lead tungsten sulfide Pb3WS6 (space group Fm-3m, No. 225) / r²SCAN / formation energy -0.19 eV/atom
InAlSb2 (space group P-4m2), -1% biaxial strain in the (110) plane / revPBE / hole mass (harmonic mean over directions) 0.097 m_e
Sr2TiPbO6 (space group P4/mmm) / HSE06 / theoretical band gap 1.58 eV
CsGeVO4 (space group Pnma, No. 62) / r²SCAN / net magnetic moment 0.29 μB/atom
NbMo intermetallic (space group Cmmm, No. 65), applied [010]–[100] shear of +1.5% / GGA-PBEsol / density of states within about 0.2 eV of the Fermi level 0.609 states/eV per atom / mean Fermi velocity 7.841 10⁵ m/s / energy relative to the unstrained cell 0.630 meV/atom / shear stress 0.821 GPa
Ba3S2Se (space group P-6m2) / SCAN / elastic Debye temperature 227.1 K
Be3B2O6 (space group P4_2/mnm, No. 136), -2% [100] uniaxial strain / GGA-PBEsol / lattice constant c 8.085 Å / density 3.183 g/cm³ / mean distance to the nearest neighbour 1.531 Å / shortest distance from O to its first shell of neighbours 1.455 Å / longest distance from O to its first shell of neighbours 1.475 Å / mean transverse strain 0.657 %
tungsten tin selenide WSnSe4 (space group P-6m2, No. 187) / LDA / formation energy -0.22 eV/atom
BAl3N4 (space group Pmm2, No. 25) / GGA-PBE / theoretical band gap 2.87 eV
sodium chloride / GGA-PBE / volume 23.0 Å³/atom; vs measured: volume 22.19 Å³/atom (diffraction)
PtFe intermetallic (space group Pm-3m, No. 221) / r²SCAN (remark: not the ground state) / volume 14.2 Å³/atom; vs measured: PtFe (P4/mmm): volume 13.80 Å³/atom (diffraction)
lanthanum copper aluminum oxide LaCu2AlO4 (space group C2/m, No. 12), at 10 GPa / GGA-PBEsol / volume 12.7 Å³/atom
orthorhombic SnTi3, (010) biaxial strain, ε = -1% / GGA-PBE / lattice constant a 5.715 Å / lattice constant b 10.60 Å / lattice constant c 4.699 Å / density 6.121 g/cm³ / mean distance to the nearest neighbour 2.806 Å / shortest distance from Ti to its first shell of neighbours 2.752 Å; vs measured: SnTi3 (Cmcm): a = 5.87, b = 10.37, c = 4.76 Å (93 K, powder X-ray diffraction, on the paper's own axes); unstrained SnTi3 (P63/mmc): density 6 g/cm³
SnHfS2Se2, nanosheet / r²SCAN (remark: doubtful) / ionization energy 6.24 eV
lithium copper sulfide LiCuS (space group P6_3/mmc, No. 194), (0001) biaxial strain, ε∥ = +3%, ε⊥ = 0 / GGA-PBE (remark: doubtful) / static dielectric constant 51.7
Co2PtPd intermetallic (space group Cmmm, No. 65) / EAM (force field) / bulk modulus 223 GPa
15R-zinc sulphide / GGA-PBEsol (remark: doubtful: it includes the strain energy of another functional's geometry) / energy relative to the P63mc (form 1) structure -0.49 meV/atom
Ge9C (space group Imm2, No. 44) / GGA-PBE (remark: doubtful) / density of states within about 0.2 eV of the Fermi level 0.056 states/eV per atom
Bi4PO4Br (space group C2/m, No. 12) / MACE-MPA-0 (machine-learned potential) / shear modulus (Hill average) 20.09 GPa / Young's modulus (Hill average) 51.67 GPa
orthorhombic La-123, (001) biaxial strain, ε = +1.6% / GGA-PBEsol / lattice constant a 3.919 Å / lattice constant b 3.970 Å / lattice constant c 11.48 Å / density 6.657 g/cm³ / mean distance to the nearest neighbour 2.117 Å / shortest distance from O to its first shell of neighbours 1.845 Å; vs measured: Ba2LaCu3O7 (La-123 structure, Pmmm): a = 3.923, c = 11.782 Å (X-ray diffraction, on the paper's own axes)
La2RuAlO6 (space group P4/mmm) / PBE+U / theoretical band gap 0.00 eV
Li4NCl (space group R-3m, No. 166) / GGA-PBEsol / mean electron effective mass 0.42 m_e
ordered MoS1.5Se0.5, nanosheet / GGA-PBE (remark: doubtful) / ionization energy 5.57 eV
InGaAlAs3 (space group Cm) / GGA-PBEsol / volume 24.5 Å³/atom
HfZr2GeO8 (space group Amm2), at 3 GPa / PET-OMat-S+D3(BJ) (machine-learned potential) / volume 10.9 Å³/atom
potassium tetrafluoroaluminate (space group Cmmm, No. 65) / GGA-PBEsol / mean electron effective mass 0.57 m_e
β-ZnNi (space group Pm-3m, No. 221) / GGA-PBEsol / volume 11.5 Å³/atom; vs measured: volume 12.30 Å³/atom (diffraction)
Ni3Pt5Ge2Si6 (space group Pm, No. 6), +2.25% [100] uniaxial strain / GGA-PBE / density of states within about 0.4 eV of the Fermi level 0.311 states/eV per atom / energy relative to the unstrained cell 4.270 meV/atom / uniaxial stress, positive in tension 3.979 GPa
SnC7 (space group P-43m) / LAK / elastic constant C44 208.8 GPa / Poisson's ratio (Hill average) 0.200 / Vickers hardness (empirical estimate) 29.91 GPa / longitudinal speed of sound in a polycrystal 10.20 km/s / transverse speed of sound in a polycrystal 6.245 km/s / elastic Debye temperature 1014 K
Si3GeSn2 (space group Imm2, No. 44), (001) biaxial strain, ε = -2% / r²SCAN / longest distance from Sn to its first shell of neighbours 2.736 Å / strain normal to the (001) plane 1.596 %
LiOH (space group R3m), -4.5% uniaxial strain along [0001] / GW (G0W0@PBE) / theoretical band gap 7.76 eV
PdNi3Si4 (space group Pm) / GGA-PBE (remark: doubtful: it includes the strain energy of another functional's geometry) / formation energy -0.44 eV/atom